Compound; Space group; System; Functional; Volume [A^3/atom]; experiment
F3O3Tl3W; R3, no. 146; P = 2 GPa; DFT-r2SCAN; 17.5; -
ordered Sn0.5Ge0.5Se0.125S0.125Te0.75; Pm, no. 6; +2% (001) biaxial strain; DFT-HSE06; 28.3; -
Ca2O6SbSc; P4/mmm, no. 123; -; DFT-PBEsol; 12.7; -
C2H8N2; P2_1/c, no. 14; P = 2 GPa; r2SCAN+D4; 6.2; C2H8N2 (P21/c) at ambient pressure: volume = 7.62 Å³/atom (296 K, diffraction)
BiK2Na; P6_3/mmc, no. 194; -; r2SCAN+D4; 39.2; -
Al2N7Sc3Y2; R3m, no. 160; -; r2SCANh+SOC; 11.3; -
Li2SnTe3; Cm; Imm2 order; DFT-r2SCAN; 32.6; -
xenotime-type scandium(III) phosphate; -; +2.4% uniaxial deformation along [100]; DFT-PBEsol; 10.6; unstrained ScPO4 (I41/amd): volume = 10.43 Å³/atom (diffraction)